Calculated properties

Compound, Symmetry, System, Functional, Remark, Result, experimental value
rock-salt magnesium sulfide, -, (100) slab, the study of adsorption in HSE06 (starting from r2SCAN's structures), -, energy of adsorption of CO from the Heyd–Scuseria–Ernzerhof (HSE06) functional -0.29 eV, -
tetragonal Pb3SnTe4, "P4/mmm, no. 123", -, HSE06+D3, -, formation energy from the elements -0.40 eV atom⁻¹, -
orthorhombic AlCNSi, "Pmc21, no. 26", -, HSE06, -, mean atomic volume 10.3 Å3/atom, -
Zr3TiCu2, Fd-3m, (311) surface, r²SCAN, -, surface formation energy 1.89 J m⁻², -
orthorhombic GaO6Pr3, "Cmc21, no. 36", -, r2SCAN+rVV10, -, K0 137 GPa, -
Mg7ZnSb8F40, P1, -, r²SCAN, -, formation energy from the elements -2.96 eV atom⁻¹, -
double perovskite lanthanum zinc titanate, -, -, HSE06, -, computed smallest direct gap 4.70 eV, "band gap 3.9 eV (powder, diffuse reflectance)"
Dy2PdZn16, R3m, (0001) surface, RPBE, relaxed again to a volume 8% larger than its try's, ΔE_C (RPBE) 2.35 eV, -
cubic RbAlO2 (rubidium aluminate), "Fd-3m, no. 227", -, r²SCAN, -, r2SCAN electronic dielectric constant 2.66, -
monoclinic Cu2GeS3TeZn, "Cm, no. 8", -, r2SCAN+rVV10, -, flatness of the equilibrium crystal habit 1.047, -
orthorhombic FeGaMnO4, "Imma, no. 74", -, r²SCAN, -, highest magnetic moment on any atom 3.87 μ_B; saturation magnetisation μ_0M_s 0.00 T; energetic preference for ferromagnetism over the lowest-lying alternative ordering -203 meV per magnetic atom, "FeGaMnO4 (spinel, Fd-3m): saturation moment per atom 0.119 μB (quenched)"
Ta3W4, I4/mmm, -, r²SCAN, -, rigidity modulus 94 GPa; tensile modulus 253 GPa, -
tetragonal Ca4In2O, "I41/amd, no. 141", (112) slab, r2SCAN+rVV10, -, surface formation energy 0.86 J m⁻², -
rhombohedral AlRh3Y2, "R-3m, no. 166", -, r2SCAN+rVV10, -, mean atomic volume 17.6 Å3/atom, -
triclinic Al7AsO44Te16, "P1, no. 1", -, r2SCANh, -, magnetic moment 0.00 μB/atom, -
monoclinic GeNb2O6, "C2/c, no. 15", -, r²SCAN, -, D_calc 5.16 g cm⁻³; energy above the lowest-energy combination of other phases 22 meV/atom; E_coh per atom 6.26 eV atom⁻¹, -
Ag2HgGeTeS3, Cm, interstitial Zn, "the study of a defect (r2SCAN+rVV10, against HSE06's band edges)", -, "energy of formation of the defect with the Fermi energy at the gap centre, in the growth limit that favours it 1.49 eV; interstitial formation energy at mid-gap (elemental reference) 0.02 eV", -
monoclinic S2Sc5Se5, "C2/m, no. 12", -, r²SCAN, -, elongation of the Wulff shape 1.06; flatness of the equilibrium crystal habit 1.18; largest {hkl} Wulff area fraction 49 %; mean surface energy of the equilibrium morphology 0.527 J m⁻²; formation energy at a particle size of 5 nm -1.873 eV atom⁻¹; Wulff shape sphericity Ψ 0.87, -
Cu3Ru4O12, Im-3, -, r²SCAN, -, formation energy from the elements -1.02 eV atom⁻¹, -
Ti6ON2, P-31m, -, r²SCAN, -, formation energy from the elements -1.62 eV atom⁻¹, -
monoclinic BaO5Sr4, "C2/m, no. 12", -, HSE06, -, formation energy from the elements -2.70 eV atom⁻¹, -
triclinic Ga4O9Sr3, "P-1, no. 2", -, "an optimally tuned hybrid (PBE-based, with a spin-orbit correction)", -, computed smallest vertical gap minus fundamental gap at the optimally tuned hybrid level 0.05 eV, -
triclinic O6Ti2Zr, "P1, no. 1", neutral O-site vacancy (VO), r2SCAN+U, -, vacancy-induced change in total magnetic moment 2 μ_B, -
monoclinic BaIn2P2, "P21/m, no. 11", (001) slab, r2SCAN+rVV10, -, surface formation energy 0.57 J m⁻², -
tetragonal MoSc, "P4/nmm, no. 129", (001) slab, PBEsol, -, surface formation energy 0.85 J m⁻², -
LaScSe3, Pnma, Hf on La's site, "the study of a defect (r2SCAN, against HSE06's band edges)", -, "energy of formation of the defect with the Fermi energy at the gap centre, in the growth limit that favours it 1.19 eV", -
orthorhombic Au3Pd4, "Immm, no. 71", -, revTPSS, -, mean atomic volume 15.6 Å3/atom, -
triclinic BiLa8O24Sc7, "P-1, no. 2", (20-3) slab, r²SCAN, -, surface formation energy 1.06 J m⁻², -
monoclinic Si4Ta3Zr2, "P21/c, no. 14", face: (0 1 0), r²SCAN, -, surface energy of the most stable (010) termination 2.34 J m⁻², -
TiNbTc2, Fm-3m, -, r²SCAN, -, formation energy from the elements -0.52 eV atom⁻¹, -
KNaO, P4/nmm, (101) surface, r²SCAN, -, surface formation energy 0.41 J m⁻², -
orthorhombic InSc4Se6, "Cmcm, no. 63", -, r2SCAN+rVV10, -, elongation of the Wulff shape 1.03; flatness of the equilibrium crystal habit 1.038; largest {hkl} Wulff area fraction 36 %; mean surface energy of the equilibrium morphology 0.59 J m⁻²; formation energy at a particle size of 5 nm -1.578 eV atom⁻¹; Wulff shape sphericity Ψ 0.90, -